We ran PBEsol+D3(BJ) on C4F12P2 (P-1, No. 2) (remark: doubtful: it includes the strain energy of another functional's geometry) and found that its formation energy is -1.43 eV per atom.

We ran r²SCAN+D3(BJ) on LiYCl4 (C2/m) (+1% uniaxial strain along [010]) and found that its energy relative to the unstrained cell is 0.387 meV/atom and its uniaxial stress, positive in tension is 0.496 GPa.

We ran r2SCAN on Al2PSbO8 (Cmmm) and found that its electron effective mass is 0.36 electron masses.

When ordered ZnS0.4Te0.6 (R3m, No. 160) is calculated with Stillinger-Weber (force field), the volume is 25.0 Å³ per atom.

When Sr3InO (Pm-3m, No. 221) is calculated with HSE12s+SOC, the computed band gap is 0.00 eV.

We ran HSE06 on Mg2Y3Sc (P4/mmm, No. 123) and found that its computed band gap is 0.00 eV.

We ran SevenNet-l3i5 (machine-learned potential) on Cu2CdSiO4 (C2/m) and found that its lowest optical phonon at the zone centre (negative if imaginary) is 80.85 cm⁻¹.

We ran LDA on CsRb2RhF6 (R-3, No. 148) (remark: doubtful) and found that its hole mass (harmonic mean over directions) is 8.634 m_e.

When BaPbHf2O6 (Cm) is calculated with MACE-MPA-0+D3(BJ) (machine-learned potential), the volume is 15.8 Å³ per atom.

We ran HSE06 on ordered BaPdTe0.75Se0.25 (Imm2, No. 44) (+2% biaxial strain in the (010) plane) and found that its volume is 29.1 Å³ per atom.

We ran LDA (VWN) on ordered In0.5Al0.5P (I-42d, No. 122) (+3% biaxial strain in the (001) plane) and found that its computed smallest direct gap is 1.243 eV. In the lab, In0.5Al0.5P (zincblende random alloy, F-43m) shows a smallest direct gap of 2.6 eV (film, low-temperature optical absorption).

We ran rVV10 on ordered Mo0.5W0.5Se1.75S0.25 (Cm, No. 8) and found that its lowest optical phonon at the zone centre (negative if imaginary) is 22.93 cm⁻¹.

We ran LDA on Ti2TaMo3 (P4mm) and found that its density of states within about 0.2 eV of the Fermi level is 1.089 states/eV per atom.

When ZrAg5 (Cmmm, No. 65) is calculated with AM05 (remark: doubtful: it includes the strain energy of another functional's geometry), the formation energy is 0.05 eV per atom.

We ran PBEsol on Mg2ZrO4 (C2/m, No. 12) and found that its hole mass (harmonic mean over directions) is 0.923 m_e, its shear modulus (Hill average) is 59.11 GPa, its Young's modulus (Hill average) is 154.8 GPa, its Poisson's ratio (Hill average) is 0.309, its longitudinal speed of sound in a polycrystal is 7.548 km/s and its transverse speed of sound in a polycrystal is 3.966 km/s.

When NbV5Sn2 (P-4m2) is calculated with PET-OMat-S (machine-learned potential), the shear modulus (Hill average) is 39.08 GPa, the Young's modulus (Hill average) is 107.4 GPa, the elastic constant C11 is 212.8 GPa, the elastic constant C12 is 89.48 GPa, the elastic constant C13 is 110.5 GPa and the elastic constant C33 is 238.6 GPa.

We ran B3PW91 on orthorhombic antimony selenide (Pnma, No. 62) and found that its computed smallest direct gap is 1.982 eV. In experiments on it, the smallest direct gap is 1.17 eV (orthorhombic, 298 K).

When Li4HF3 (Pm-3m, No. 221) is calculated with AFQMC, the volume is 8.0 Å³ per atom.

When thallium arsenic selenide (R3m, No. 160) (at 1 GPa) is calculated with PBEsol, the volume is 26.8 Å³ per atom. As measured, Tl3AsSe3 (R3m) at ambient pressure has a volume of 28.50 Å³/atom (diffraction).

When ordered In0.5Al0.5P0.25As0.75 (P-4m2, No. 115) (+2% biaxial strain in the (110) plane) is calculated with HSE06, the computed smallest direct gap is 1.406 eV, the energy relative to the unstrained cell is 6.180 meV/atom and the mean in-plane stress, positive in tension is 1.949 GPa.

When GeIn2S2Te2 (R3m, No. 160) is calculated with rVV10, the formation energy is -0.36 eV per atom.

When Zr3Li3Cu2 (P-62m, No. 189) is calculated with HSE06, the formation energy is 0.19 eV per atom.

We ran r2SCAN on Ag (Fm-3m) and found that its phonon-limited resistivity at 300 K is 1.8 μΩ cm. Experiment gives it a resistivity of 1.6 μΩ cm (fcc, 293 K).

When MnAu4 (C2/m, No. 12) is calculated with r²SCAN+SOC (remark: not the ground state), the density of states within about 0.4 eV of the Fermi level is 0.330 states/eV per atom, the largest spin moment on one atom is 4.201 μB and the largest orbital moment on one atom, in size is 0.013 μB. Measurements on MnAu4 (I4/m) find an ordered moment of 4.15 μB (for Mn).

We ran PBEsol on Ba3NbSn2O9 (P-3m1, No. 164) and found that its density of states within about 0.4 eV of the Fermi level is 0.210 states/eV per atom.

We ran PBEsol on MnPtNi2N (P4/mmm, No. 123) and found that its elastic Debye temperature is 414.2 K.

We ran HSE06 on CuGePSe (R3m, No. 160) and found that its volume is 20.5 Å³ per atom.

We ran r²SCAN+SOC on Ti3Ag (Pm-3n) (-1% biaxial strain in the (001) plane) and found that its density of states within about 0.2 eV of the Fermi level is 1.086 states/eV per atom, its energy relative to the unstrained cell is 2.610 meV/atom and its mean in-plane stress, positive in tension is -2.585 GPa.

We ran HSE06+D3(BJ) on ordered ZrS0.5SeTe0.5 (Pm, No. 6) (+0.8% uniaxial strain along [001]) (remark: doubtful: the gap is so narrow that the bands may be crossed or inverted) and found that its computed band gap is 0.09 eV.

We ran r²SCAN50 on ordered ZnS0.25Se0.25Te0.5 (Amm2, No. 38) and found that its volume is 24.5 Å³ per atom.

We ran HSE06 on ordered Mg0.2Zn0.8S0.8Se0.2 (R3m, No. 160) (+3% biaxial strain in the (0001) plane) and found that its computed smallest direct gap is 2.718 eV.

When MgSn (P-6m2) is calculated with r2SCAN (remark: doubtful), the mean Fermi velocity is 12.28 10⁵ m/s.